Computed values

cubic boron monophosphide by DFT-PBEsol → C44 188.4 GPa, ν (Hill average) 0.134, empirically estimated Vickers hardness 24.72 GPa, polycrystalline longitudinal elastic wave velocity vl 11.35 km s⁻¹, transverse sound velocity vt of the polycrystalline aggregate 7.383 km s⁻¹, Debye temperature derived from elastic moduli 1066 K [experiment: C44 = 160 GPa (293 K), Poisson's ratio = 0.15 (polycrystal, derived from nanoindentation modulus and X-ray bulk modulus), microindentation hardness = 37 GPa (sphalerite, low-temperature form), Debye temperature = 985 K]
B2 CuSc by DFT-r2SCAN → C44 50.28 GPa, direction-averaged ωp 5.521 eV, direction-averaged ρλ 9.455 10⁻¹⁶ Ω m², ν (Hill average) 0.305, polycrystalline longitudinal elastic wave velocity vl 5.361 km s⁻¹, transverse sound velocity vt of the polycrystalline aggregate 2.838 km s⁻¹
cubic AuBe (space group Pm-3m) by DFT-PBEsol → C44 66.98 GPa, ν (Hill average) 0.355, polycrystalline longitudinal elastic wave velocity vl 4.191 km s⁻¹, transverse sound velocity vt of the polycrystalline aggregate 1.986 km s⁻¹, Debye temperature derived from elastic moduli 286.3 K [experiment: AuBe (B20 (FeSi type), P213): Debye temperature = 295 K (calorimetric, low-temperature heat capacity)]
rocksalt scandium monoantimonide by revTPSS → C44 24.05 GPa, ν (Hill average) 0.266, polycrystalline longitudinal elastic wave velocity vl 4.686 km s⁻¹, transverse sound velocity vt of the polycrystalline aggregate 2.646 km s⁻¹, Debye temperature derived from elastic moduli 300.0 K
body-centered cubic columbium by DFT (LDA) → C44 7.05 GPa, ν (Hill average) 0.452, polycrystalline longitudinal elastic wave velocity vl 4.883 km s⁻¹, transverse sound velocity vt of the polycrystalline aggregate 1.444 km s⁻¹, Debye temperature derived from elastic moduli 190.3 K [experiment: C44 = 28 GPa (bcc, single crystal, ultrasonic), Poisson's ratio = 0.4 (bcc, 298 K), longitudinal speed of sound = 5.1 km/s (298 K), transverse speed of sound = 2.11 km/s (ultrasonic), Debye temperature = 275 K (compiled low-temperature limit)]
trigonal lithium metaniobate, P = 8 GPa by PET-OMAD-S (machine-learned potential) → C44 70.66 GPa, ν (Hill average) 0.292, polycrystalline longitudinal elastic wave velocity vl 6.912 km s⁻¹, transverse sound velocity vt of the polycrystalline aggregate 3.744 km s⁻¹, Debye temperature derived from elastic moduli 579.9 K [experiment: LiNbO3 (R3c) at ambient pressure: C44 = 60.523 GPa (single crystal, constant electric field, ultrasonic), longitudinal speed of sound = 6.6 km/s (single crystal), Debye temperature = 503 K (diffraction, niobium-rich crystal, X-ray Debye-Waller factor); LiNbO3 (trigonal, R3c) at ambient pressure: Poisson's ratio = 0.261 (single crystal, 298 K, Hill average of single-crystal constants, adiabatic, ultrasonic pulse), transverse speed of sound = 3.777 km/s (single crystal, 293 K, Hill average of single-crystal constants, adiabatic, resonance)]
trigonal TaTiN2 (space group P-3m1) by MACE-MPA-0 (machine-learned potential) → C44 105.1 GPa, ν (Hill average) 0.299, polycrystalline longitudinal elastic wave velocity vl 7.071 km s⁻¹, transverse sound velocity vt of the polycrystalline aggregate 3.787 km s⁻¹, Debye temperature derived from elastic moduli 577.0 K
TaWMoRh (space group F-43m) by DFT-PBEsol → C44 116.0 GPa, ν (Hill average) 0.363, polycrystalline longitudinal elastic wave velocity vl 5.053 km s⁻¹, transverse sound velocity vt of the polycrystalline aggregate 2.344 km s⁻¹, Debye temperature derived from elastic moduli 315.0 K
cubic Al3Rh (space group Pm-3m) by DFT-PBEsol → C44 52.44 GPa, ν (Hill average) 0.342, polycrystalline longitudinal elastic wave velocity vl 6.352 km s⁻¹, transverse sound velocity vt of the polycrystalline aggregate 3.116 km s⁻¹, Debye temperature derived from elastic moduli 430.2 K
cubic Al2CuRh (space group Fm-3m) by DFT-PBEsol → C44 104.8 GPa, ν (Hill average) 0.353
α-trimagnesium diantimonide by DFT (LDA) → C44 17.87 GPa, ν (Hill average) 0.312, polycrystalline longitudinal elastic wave velocity vl 4.266 km s⁻¹, transverse sound velocity vt of the polycrystalline aggregate 2.228 km s⁻¹, Debye temperature derived from elastic moduli 252.7 K [experiment: longitudinal speed of sound = 3.794 km/s (polycrystal, resonant ultrasound spectroscopy), transverse speed of sound = 1.98 km/s, Debye temperature = 241 K (single crystal, calorimetric, T^3 term of low-temperature heat capacity)]
rhombohedral NbWC (space group R3m) by SevenNet-l3i5 (machine-learned potential) → C44 62.27 GPa, ν (Hill average) 0.366, polycrystalline longitudinal elastic wave velocity vl 4.968 km s⁻¹, transverse sound velocity vt of the polycrystalline aggregate 2.281 km s⁻¹, Debye temperature derived from elastic moduli 320.3 K
nickeline (nickel monoarsenide), P = 4 GPa by PET-OMAD-S (machine-learned potential) → C44 61.02 GPa, ν (Hill average) 0.369, polycrystalline longitudinal elastic wave velocity vl 5.197 km s⁻¹, transverse sound velocity vt of the polycrystalline aggregate 2.367 km s⁻¹, Debye temperature derived from elastic moduli 332.8 K
tetragonal AgBaTeF (space group P4/nmm) by PET-OMAD-S (machine-learned potential) → C44 15.47 GPa, ν (Hill average) 0.343, polycrystalline longitudinal elastic wave velocity vl 3.109 km s⁻¹, transverse sound velocity vt of the polycrystalline aggregate 1.520 km s⁻¹, Debye temperature derived from elastic moduli 176.2 K
cubic NiHfGe (space group F-43m) by SCAN → C44 98.06 GPa, ν (Hill average) 0.255, polycrystalline longitudinal elastic wave velocity vl 5.250 km s⁻¹, transverse sound velocity vt of the polycrystalline aggregate 3.012 km s⁻¹, Debye temperature derived from elastic moduli 394.4 K
trigonal niobium hemicarbide (space group P-3m1) by SevenNet-0 (machine-learned potential) → C44 39.31 GPa, ν (Hill average) 0.370, polycrystalline longitudinal elastic wave velocity vl 6.185 km s⁻¹, transverse sound velocity vt of the polycrystalline aggregate 2.807 km s⁻¹, Debye temperature derived from elastic moduli 387.9 K [experiment: NbC0.5 (alloy, rhombic): Debye temperature = 662 K (calorimetric)]